Computed values

Crystal; Symmetry; Case; Theory; Result; experimental value
NaMgAs; P4/nmm; -; r2SCAN+rVV10; "modulus of elasticity in shear 23 GPa; Young modulus 58 GPa"; -
NaNb2O4; Pmm2; no spin; r2SCAN; "volumetric mass density 5.00 g/cm3; cohesion energy 6.18 eV/atom; density of states at the Fermi energy 0.142 per eV per atom"; -
TbGaF6; Imma; -; PBE; heat of formation -3.33 eV/atom; -
Lu2B4O8(C2O4); C2; -; DD-r2SCANH with spin-orbit coupling; excess of the smallest direct bandgap over the fundamental bandgap at the DD-r2SCANH level 0.09 eV; -
Cs2HfCl6; Fm-3m; start: r²SCAN; G0W0@r2SCAN; "minimum over k of Ec(k) − Ev(k) in r2SCAN-based G0W0 7.16 eV; minimum direct gap minus fundamental gap from G0W0 on top of r2SCAN 0.00 eV"; optical gap = 5.6 eV (powder, photoluminescence excitation maximum of the intrinsic 375 nm emission)
PtAl2; Pnma; -; r2SCAN; "volumetric mass density 8.93 g/cm3; E_hull (compound itself excluded from the hull) 102 meV atom⁻¹; cohesion energy 5.15 eV/atom; density of states at the Fermi energy 0.27 per eV per atom"; PtAl2 (Fm-3m): density = 7.963 g/cm³ (X-ray)
NaNbCl6; R3; -; r2SCAN+rVV10; net magnetization 0.00 μ_B/atom; -
NaNbB2O6; C2/c; -; r2SCAN; net magnetization 0.00 μ_B/atom; -